First-principles data

Crystal; Space group; Functional; Remark; Result; expt.
ordered Nb3Te0.5Se0.5; Pm-3; PBEsol; -; formation energy per atom -0.2 eV per atom; -
NaInO2; I-42d; PBEsol; doubtful: it relaxed to a cell whose proportions differ from the given one's by over 8%; cell volume per atom 16 Å³ per atom; -
ordered Sb2S1.5Se0.5Te; R3m; r2SCAN+rVV10; -; theoretical energy band gap 0.2 eV; -
Cu3BS4; I-42m; HSE06; -; frequency of the lowest Γ-point optical mode (negative values denote imaginary frequencies) 104.3 cm-1; -
FeLiI4; I-4; PBEsol; -; net spin moment 0.0 μB/atom; -
Zn3Mg4O7; I4/mmm; OFR2; -; electron effective mass 0.35 m0; -
TiSi3C4; P-4m2; GFN1-xTB (tight binding); -; "harmonic mean of the directional hole effective masses 1.222 m0; Hill-averaged shear modulus GH 85.63 GPa; Hill-averaged Young's modulus 222.5 GPa; elastic constant C11 362.7 GPa; elastic constant C12 75.38 GPa"; -
BaPd2Ge; R-3m; r²SCAN; -; formation energy per atom -0.7 eV per atom; -
ordered W0.4Mo0.6N; P-6m2; PET-MAD-S 1.6 (machine-learned potential); -; cell volume per atom 10 Å³ per atom; -
ZnBaOS; P63mc; LDA; -; theoretical energy band gap 2.1 eV; ZnBaOS (Cmcm): band gap = 3.9 eV (powder, diffuse reflectance)
Mg4Cu2In; R-3m; r²SCAN; -; density of electronic states g(E) within roughly 0.2 eV on either side of the Fermi level 0.331 states/eV per atom; -
Fe2SrC2; I4/mmm; MACE-MPA-0 (machine-learned potential); -; cell volume per atom 13 Å³ per atom; -